Calculated properties

PBEsol+DMFT gives GaInNi6 (space group P4/mmm) a largest persistent d-electron local moment in the paramagnet of 0.209 Bohr magnetons, a largest equal-time local magnetic moment of any d shell of 1.022 Bohr magnetons and a quasiparticle mass enhancement factor m*/mb of 1.777.
LDA gives the (010) surface of TiSnS4 (space group P21/c) (9.2 Å film) (remark: doubtful: it includes the strain energy of another functional's geometry) a specific surface energy of 0.01 J m⁻².
WC predicts that Lu substituting for Y in MgYCu (space group P-62m) (16.7% Lu) has an average DOS within approximately ±0.4 eV of the Fermi level of 0.828 states/eV per atom.
MACE-MPA-0 (machine-learned potential) gives a neutral strontium monovacancy (V_Sr) in Pt2Zr2Sr (space group I4/mmm) (25-atom supercell, elemental reference states) a defect formation energy of 2.40 eV.
HSE06 predicts that the (10-10) Cd6S2Se3Te surface (space group P31m) (film thickness 12.9 Å) has an electron affinity χ of 4.02 eV.
HISS gives a 2D slab of AlNi5Se2 (space group I4/mmm) (3 layers thick) an electron work function of 5.25 eV.
HSE06 predicts that a neutral Pt-on-Zr antisite (14-fold site) in Zr4PtCu (space group P4/mmm) (24-atom cell) has an average DOS within approximately ±0.4 eV of the Fermi level of 0.609 states/eV per atom.
When GaTe (C2/m) is measured, the hole mass is 0.6 m_e (single crystal, density-of-states mass from a fit to Hall data). GLLB-SC gives monoclinic gallium monotelluride (space group C2/m) a hole effective mass (harmonic mean over directions) of 0.379 m₀.